formula  space group  system  lab value  functional  remark  atomic volume [Å³/atom]
CaRhFeP2  I-4m2  -  -  LDA  -  14.3
Mo-Hg compound Mo3Hg  Pm-3n  -  -  HISS  -  16.0
CdGaSbS  R3m  -1.5% (11-20) biaxial strain  -  PBEsol  -  26.2
Mn4Ni5  I4/mmm  +1.5% biaxial strain in the (001) plane  -  r2SCAN  not the ground state; doubtful  12.4
C10H5ClO3  P-1  4 GPa  C10H5ClO3 (P-1) at ambient pressure: volume = 11.05 Å³/atom (100 K, diffraction)  r²SCAN+D3(BJ)-ATM  -  9.1
Ga4Al2AsSb5  C2  -0.5% (001) biaxial strain  -  r2SCAN  -  27.8
Li2HgSiS3Se  Cm  Cm atomic arrangement with 67% mixed pairs  -  r2SCAN  -  21.4
Fe9Al2In  P-3m1  -  -  HSE06  -  13.6
CdSnP2 (cadmium tin phosphide)  P-4m2  -  -  SevenNet-l3i5 (machine-learned potential)  -  26.3
In2BiSe  Fd-3m  -  -  PET-OMat-S (machine-learned potential)  -  28.9
matlockite-type BaFBr  P4/nmm  -  volume = 25.20 Å³/atom (diffraction)  PBEsol  -  24.7
InGa2P2Sb  Imm2  +0.5% (010) biaxial strain  -  PBEsol  -  24.4
Rb2Au6SnGe (rubidium gold tin germanide)  R3m  -  -  r2SCAN  -  26.3
AuCu2GaS4 (gold copper gallium sulfide)  Ama2  -  -  r2SCAN  -  19.1
CSi5  R32  +1% (0001) biaxial strain  -  N12  -  15.6
ZrSi2  Cmcm  +1.5% uniaxial strain along [100]  unstrained ZrSi2 (Cmcm): volume = 16.71 Å³/atom (diffraction)  r2SCAN  -  16.9
CaLiSeF  P4/nmm  -  -  WC  -  16.8
TlSe-type InGaSe2  -  under uniaxial strain of +2.4% in the [110] direction  -  PBEsol  -  24.8
MgGa2Se2S2  C2  -  -  PBEsol  -  23.1
VPt4Ge3 (vanadium platinum germanide)  I4/mmm  -  -  SCAN  doubtful  15.1
W2CoPtNi2  P4mm  -  -  HSE06  doubtful  13.3
Pb3Zn2Se2Te3  Immm  -  -  MACE-MPA-0 (machine-learned potential)  -  29.0
Sc-Ag-Ni-Zn compound Sc4AgNi2Zn  R-3m  -  -  HISS  -  17.6
In3Ga4Sb3As4  R3m  6 GPa  -  r2SCAN  -  25.5